Within GLLB-SC, Al2InN3 (Imm2) ((010) biaxial strain, ε∥ = +1%, ε⊥ = 0) is found to have a calculated band gap of 3.05 eV. Within HSEsol, CuNb2Ge (P4/mmm) is found to have a calculated band gap of 0.00 eV. Within HISS, cubic perovskite FeBaO3 (+1.2% (111) biaxial strain) is found to have a calculated band gap of 0.00 eV. ordered In0.5Ga0.5N (Cm) was studied in DFT (r2SCAN), where its calculated band gap equals 0.81 eV. In experiments on In0.5Ga0.5N (alloy, wurtzite, P63mc), the band gap is 1.75 eV (film, 295 K, optical absorption). V2CdZnCu2O8 (C2/m) was studied in hybrid DFT (HSE06), where its calculated band gap equals 2.34 eV. TaRuVO6 (P42nm) was studied in MS0, where its calculated band gap equals 0.00 eV. Within MS-B86bl, Ti2SiC (P4/mmm) is found to have a calculated band gap of 0.00 eV. SnZn2GeAs4 (I-4) was studied in DFT (LDA) (remark: doubtful: the gap is so narrow that the bands may be crossed or inverted), where its calculated band gap equals 0.05 eV. Within hybrid DFT (HSE06), PbO2 (plumbic oxide) (C2/m) (at p = 3 GPa) is found to have a calculated band gap of 0.95 eV. Measurements on PbO2 (β, P42/mnm) at ambient pressure find an optical gap of 1.7 eV. Ta2VC3 (P-3m1) was studied in WC, where its calculated band gap equals 0.00 eV. Within GW (G0W0@r²SCAN), K2Na2SiO4 (C2/m) is found to have a calculated band gap of 2.00 eV. ZnIr2Sc3 (P4/mmm) was studied in hybrid DFT (HSE06), where its calculated band gap equals 0.00 eV. Al5N2P3 (R3m) (in the unit cell of Ga5N2P3) was studied in hybrid DFT (HSE06), where its calculated band gap equals 0.80 eV. ordered Mg0.5Hg0.5Te (Pmn21) (at p = 3 GPa) was studied in hybrid DFT (HSE06), where its calculated band gap equals 1.54 eV. AlBrI2 (Cm) was studied in RS-DDH, where its calculated band gap equals 4.44 eV. Within HISS+SOC, Au2GeSb (R3m) is found to have a calculated band gap of 0.00 eV. Cd4SnSe5 (I-4) (+2% (001) biaxial strain) was studied in B3LYP, where its calculated band gap equals 2.23 eV. Within vdW-DF2, ScY2CdN (P4/mmm) is found to have a calculated band gap of 0.00 eV. Y6C3Se2S (C2/m) (at p = 3 GPa) was studied in vdW-DF3-opt1, where its calculated band gap equals 0.00 eV. Within r²SCAN+SOC, Nb3Ta2Ti (P4/mmm) is found to have a calculated band gap of 0.00 eV. Within hybrid DFT (HSE06), FeV3Ti2 (R-3m) is found to have a calculated band gap of 0.00 eV. Hf2N2O (I4/mmm) was studied in M06-2X, where its calculated band gap equals 5.49 eV. Within PBEsol+DMFT, Ti4NbCo (P4/mmm) (+2.25% shear strain between [001] and [100]) is found to have a calculated band gap of 0.00 eV. Pb4SSeTe2 (P3m1) was studied in HSE03, where its calculated band gap equals 1.27 eV. SnAg3Ba (Fmm2) was studied in DFT (r2SCAN), where its calculated band gap equals 0.00 eV. Within DFT (PBEsol), PbHf3O8 (I-42m) is found to have a calculated band gap of 2.12 eV. Nb2Se5 (C2/c) was studied in hybrid DFT (HSE06), where its calculated band gap equals 0.29 eV. Within hybrid DFT (HSE06), AlNb2C (R-3m) (+1.5% (0001) biaxial strain) is found to have a calculated band gap of 0.00 eV. In experiments on unstrained AlNb2C (P63/mmc), the band gap is 0 eV (a metal, no gap). Within hybrid DFT (HSE06), Al2Hf3B4 (R32) ([1-100] axis strained uniaxially by -1.6%) is found to have a calculated band gap of 0.00 eV. Within HISS, CoSi (Immm) is found to have a calculated band gap of 0.00 eV. Within WC, Ag2KCsO4 (C2) (-2% (001) biaxial strain) is found to have a calculated band gap of 1.23 eV. VHf2Se4Te2 (P3m1) was studied in N12-SX, where its calculated band gap equals 0.00 eV.